Computed values

According to HSE06@PBE, Mo₂Se₃Te [P3m1, no. 156] (+1% uniaxial strain parallel to [112̄0]) has a computed lowest direct band-gap energy E_dir of 1.640 eV. As measured, Mo2Se3Te (alloy, P63/mmc) has an optical gap of 1.42 eV (1 layer, photoluminescence peak).
At the r2SCAN level, PbBaZr₂O₆ [P4/mmm, no. 123] (+1% uniaxial strain parallel to [100]) shows a computed lowest direct band-gap energy E_dir of 3.884 eV.
At the GFN1-xTB (tight binding) level, WMo₃S₈ [P6̄m2, no. 187] (-1.5% uniaxial strain parallel to [112̄0]) shows a computed lowest direct band-gap energy E_dir of 1.109 eV.
At the vdW-DF-cx level, a sheet of MgI2 shows a computed lowest direct band-gap energy E_dir of 4.235 eV.
At the PBE+D3(BJ) level, 3C-aluminum nitride (+0.8% (110) biaxial strain) shows a computed lowest direct band-gap energy E_dir of 3.840 eV. As measured, AlN (F-43m) has a smallest direct gap of 5.93 eV (film, spectroscopic ellipsometry).
According to HSE06@PBE, In₄Se₃S [P3m1, no. 156] (+1% strain along [11̄00], no Poisson relaxation) has a computed lowest direct band-gap energy E_dir of 0.939 eV.
At the PBE0 level, KTaO₃ (potassium tantalate) [Pm3̄m, no. 221] (+2% (001) biaxial strain) shows a computed lowest direct band-gap energy E_dir of 4.681 eV. Experiment gives unstrained KTaO3 (Pm-3m) a smallest direct gap of 4.35 eV (single crystal, spectroscopic ellipsometry).
According to HSE06, GeSi₅C₆ [P3m1, no. 156] has a computed lowest direct band-gap energy E_dir of 4.124 eV.
At the GW (G0W0 from PBE) level, matlockite-type SrFCl [P4/nmm] shows a computed lowest direct band-gap energy E_dir of 8.743 eV.
According to HSEsol, BaSrHf₂O₆ [P4/mmm, no. 123] has a computed lowest direct band-gap energy E_dir of 5.199 eV.
At the LDA level, Sc₂Al₃BN₆ [Cm, no. 8] shows a computed lowest direct band-gap energy E_dir of 2.955 eV.
At the r2SCAN level, SrSe (strontium selenide) [Fm3̄m, no. 225] ([001]–[110] shear strain: +3.6%) shows a computed lowest direct band-gap energy E_dir of 3.186 eV. Experimentally, unstrained SrSe (NaCl structure, Fm-3m) has a smallest direct gap of 4.47 eV (2 K, at X).